Computed values

## YSc2InN4 (yttrium scandium indium nitride) in I4/mmm, no. 139, ε_[110] = +1%, uniaxial
PBEsol results
calculated smallest direct gap: 0.586 eV

## Ca2VN3 (calcium vanadium nitride) in C2/c, no. 15, lattice parameters set to Ca2NbN3 values
LDA results
calculated smallest direct gap: 0.809 eV

## Ga3AlP2As2 in Fmm2, no. 42, shear strain of +1.8% between the [010] and [001] directions
HSE06 results
calculated smallest direct gap: 2.058 eV

## pyrite-type zinc peroxide, (110) in-plane biaxial strain of +1%, no out-of-plane cell relaxation
PBEsol+D3 results
calculated smallest direct gap: 2.384 eV

## BeCdSeTe in Pmm2, no. 25, (100) in-plane biaxial strain of +1.5%, no out-of-plane cell relaxation
HISS results
calculated smallest direct gap: 2.021 eV
energy relative to the unstrained cell: 5.003 meV/atom
mean in-plane stress, positive in tension: 2.051 GPa

## Li5NBr2 in Immm, no. 71, shear strain of +1.12% between the [010] and [100] directions
TASK results
calculated smallest direct gap: 4.214 eV

## HfSiO4 in I41/amd
SCAN0 results
calculated smallest direct gap: 8.658 eV

## Cs3F2I in P-3m1, no. 164
HSE06 results
calculated smallest direct gap: 4.330 eV

## Sc2GaN3 (scandium gallium nitride) in I4/mmm, no. 139, under 6 GPa
WC+SOC results
calculated smallest direct gap: 0.372 eV

## GaAl2PSb2 in P3m1, no. 156, (0001)-plane biaxial strain: +3.6%
B3LYP results
calculated smallest direct gap: 0.644 eV

## BeCu2Cl4 in I-42m, at 4 GPa
LDA results
calculated smallest direct gap: 1.738 eV

## Al3B2P3As2 in R3m, no. 160, (0001)-plane biaxial strain: +0.75%
PBEsol results
calculated smallest direct gap: 0.500 eV

## LuSeF in P4/nmm, no. 129
RS-DDH results
calculated smallest direct gap: 2.146 eV

## ZnHfO3 (zinc hafnium oxide) in R3c, no. 161
r2SCANh results
calculated smallest direct gap: 5.156 eV

## silicon (Si)
HISS results
calculated smallest direct gap: 3.706 eV
lab value: smallest direct gap 3.4 eV (300 K)

## LiGaTe2 in P-4m2
PBEsol+D3(BJ) results
calculated smallest direct gap: 0.597 eV
lab value: LiGaTe2 (chalcopyrite, I-42d): band gap 2.41 eV (single crystal, 298 K)

## AuIrO2 (gold iridium oxide) in P6_3/mmc, no. 194
r²SCAN results
calculated smallest direct gap: 1.649 eV

## ScAl2N3 (scandium aluminum nitride) in I-4m2, no. 119
LDA results
calculated smallest direct gap: 2.315 eV

## Rb3BAs2 in C2/c, no. 15, shear strain of +1.8% between the [001] and [010] directions
PBEsol+D3 results
calculated smallest direct gap: 1.677 eV

## SrCdSbH in P3m1, no. 156, lattice parameters set to SrZnSbH values
HSE06 results
calculated smallest direct gap: 2.547 eV

## stannite copper cadmium germanium selenide, ε_[100] = -0.8%, uniaxial
HSE06 results
calculated smallest direct gap: 0.888 eV
lab value: unstrained Cu2CdGeSe4 (tetragonal stannite, I-42m): band gap 1.2 eV (single crystal, 300 K, optical absorption)

## RbKNaP (rubidium potassium sodium phosphide) in P6_3mc, no. 186
HSE06 results
calculated smallest direct gap: 0.875 eV

## Ba2CaSeO6 in Fm-3m, no. 225
HSE06 results
calculated smallest direct gap: 4.436 eV

## MgCd2S3 (magnesium cadmium sulfide) in P3m1, no. 156, (0001)-plane biaxial strain: -1%
HSE06 results
calculated smallest direct gap: 2.535 eV

## BiRhBr6 (bismuth rhodium bromide) in C2, no. 5
RS-DDH+SOC results
calculated smallest direct gap: 2.756 eV

## LiBaSH in P4/nmm, no. 129
PBEsol results
calculated smallest direct gap: 2.067 eV

## NaLi2LaP2 (sodium lithium lanthanum phosphide) in P-3m1, no. 164
HSE06 results
calculated smallest direct gap: 1.759 eV

## Mg2SiO4 in P-3m1, +3% biaxial strain in the (0001) plane
DD-RSH-CAM results
calculated smallest direct gap: 8.839 eV
lab value: unstrained Mg2SiO4 (forsterite, Pnma): band gap 8.8 eV (298 K, approximate value)

## Ruddlesden-Popper barium orthostannate
LDA results
calculated smallest direct gap: 2.967 eV

## Cs2NaInI4 (cesium sodium indium iodide) in P2/m, no. 10, (001)-plane biaxial strain: +1%
r2SCANh results
calculated smallest direct gap: 3.697 eV

## SrGa4O7 (strontium gallium oxide) in C2/c, no. 15, [010] axis strained by +1.5%, remaining dimensions unchanged
PBEsol results
calculated smallest direct gap: 2.487 eV

## KCu3O2 (potassium copper oxide) in P-3m1, no. 164, lattice parameters set to RbCu3O2 values
HSE06 results
calculated smallest direct gap: 2.749 eV